First-principles data

According to GFN1-xTB (tight binding), In₂Al₂NAs₃ (P4̄m2) has an average volume per atom of 20.9 Å^3/atom.

At the MVS level, CrCo2Ge (Fm-3m) (-4.5% biaxial strain in the (110) plane, other dimensions held) shows a net spin moment of 1.00 Bohr magnetons per atom.

At the DFT (r2SCAN) level, Ru₃GaGe₂ (P6̄m2) shows a ρ of 8.623 g/cc and an average nearest-neighbor distance of 2.562 Å.

At the DFT (r2SCAN) level, Ca₂V₂N₃ (C2/m) (at the lattice parameters of Ca₂Fe₂N₃) shows a density of states within about 0.2 eV of the Fermi energy of 0.312 states/eV per atom.

According to DFT (PBEsol), In₄Sn₄Bi₃Sb (P4̄3m) (remark: doubtful) has a density of states within about 0.4 eV of the Fermi energy of 0.312 states/eV per atom.

According to DFT (r2SCAN), Ta₂Nb₂CN₃ (Cm) (-2% [100] uniaxial strain) has a density of states within about 0.2 eV of the Fermi energy of 0.309 states/eV per atom, a strain energy E_s of 7.523 meV per atom and an applied uniaxial stress (σ > 0 for tension) of -11.14 GPa.

According to r2SCAN+D3(BJ), HfSn₄S₈Se₂ (C2/m) (+1.5% isotropic strain within the (001) plane) has an average volume per atom of 24.0 Å^3/atom.

At the mBEEF level, Ru₂CuAl₄ (R3̄m) (remark: doubtful: it includes the strain energy of another functional's geometry) shows a formation energy from the elements of -0.56 eV atom⁻¹.

At the DFT (r2SCAN) level, Sc5IrGa2 (I4/mmm) shows a density of states within about 0.2 eV of the Fermi energy of 0.772 states/eV per atom, a polycrystalline shear modulus in the Voigt-Reuss-Hill approximation of 34.26 GPa, a Young's modulus (Voigt–Reuss–Hill average) of 91.70 GPa, an elastic tensor component C11 of 154.9 GPa, an elastic tensor component C12 of 53.58 GPa and an elastic tensor component C13 of 78.61 GPa.

According to PET-OMat-S (machine-learned potential), Hf3Ga2 (P4/mbm) has a bulk modulus K of 122 GPa.

According to DFT (r2SCAN), Nb₂CoIr (Pmn2₁) has an average volume per atom of 15.3 Å^3/atom.

At the DFT (PBEsol) level, Na₄LiI₅ (R3̄m) (-1% isotropic strain within the (112̄0) plane) shows an average volume per atom of 31.1 Å^3/atom.

At the HSE06+D3 level, C5H9NO6S (P-1) (-1.5% uniaxial strain along [001]) shows an average volume per atom of 9.7 Å^3/atom. Experiment gives unstrained C5H9NO6S (P-1) a volume of 10.08 Å³/atom (295 K, diffraction).

At the optB86b-vdW level, Zn2Ge3 (C2/m) shows an average volume per atom of 18.2 Å^3/atom.

At the DFT (PBEsol) level, K₂HgCl₄ (C2/m) shows a lowest zone-centre optic mode frequency (negative when imaginary) of 31.96 cm⁻¹, an average high-frequency dielectric constant of 3.155 and a n_avg (long-wavelength limit, mean over directions) of 1.776.

According to DFT (LDA), HgCl₂ (Pnma) (+4.5% biaxial strain in (100), no Poisson relaxation) has a calculated E_g^dir of 2.863 eV. When unstrained HgCl2 (Pnma) is measured, the band gap is 4.4 eV.

According to PBEsol+D3(BJ), GaAlPAs (Pmm2) has an average volume per atom of 21.2 Å^3/atom.

According to PET-OMat-S (machine-learned potential), RuNi₂Pt₂Pd (P4mm) has an average volume per atom of 13.7 Å^3/atom.

According to DFT (PBEsol), InPbIO6 (P312) has an elastic tensor component C13 of 55.88 GPa, an elastic tensor component C33 of 92.83 GPa, an elastic tensor component C44 of 37.08 GPa, a Hill-averaged Poisson ratio of 0.325, a polycrystalline longitudinal sound velocity of 4.551 km s⁻¹ and a polycrystalline transverse sound velocity of 2.315 km s⁻¹.

According to DFT (LDA), C5H5BrIN (P21/m) (remark: doubtful: it includes the strain energy of another functional's geometry) has a formation energy from the elements of -0.15 eV atom⁻¹.

According to AM05, Cd3HgS4 (R3m) has an average volume per atom of 24.9 Å^3/atom.

At the hybrid DFT (HSE06) level, CsRb₂Ag₃As₂ (R3̄m) (-3% isotropic strain within the (0001) plane) shows an average volume per atom of 30.7 Å^3/atom.

At the DFT (r2SCAN) level, CsHg₂InTe₄ (I222) shows an electron effective mass m* of 0.28 m_e.

According to hybrid DFT (HSE06), KRuO3 (P21/c) (+1% biaxial strain in the (001) plane) (remark: doubtful: two programs disagree under PBEsol) has a calculated band gap of 2.34 eV.

According to hybrid DFT (HSE06), ZrMoSi2C4 (P3m1) (P3m1 order with 20% unlike pairs) has a calculated band gap of 0.00 eV.

According to PBEsol+DMFT, RuF2Cl2 (Cmmm) (on the lattice of RuF2Br2) has a calculated band gap of 0.56 eV.

According to SevenNet-0 (machine-learned potential), Sr5Bi2OS (P4/mmm) has a formation energy from the elements of -1.56 eV atom⁻¹.

According to AM05, Sr3Zn (P4/mmm) (+3% biaxial strain in the (001) plane, other dimensions held) has a calculated band gap of 0.00 eV.

At the DFT (r2SCAN) level, MnNi5Ga6 (Immm) (remark: not the ground state; doubtful: it relaxed to a cell whose proportions differ from the given one's by over 8%) shows a formation energy from the elements of -0.31 eV atom⁻¹.

According to DFT (r2SCAN), MoB3 (R-3m) has a bulk modulus K of 279 GPa.

According to PET-OMat-S (machine-learned potential), Bi₂WO₆ (Aea2) (-3% isotropic strain within the (001) plane) has a strain energy E_s of 16.20 meV per atom and a mean in-plane normal stress in the tension-positive convention of -6.295 GPa.

At the hybrid DFT (HSE06) level, ZrNiAuSi₂ (I4̄m2) shows a formation energy from the elements of -0.58 eV atom⁻¹.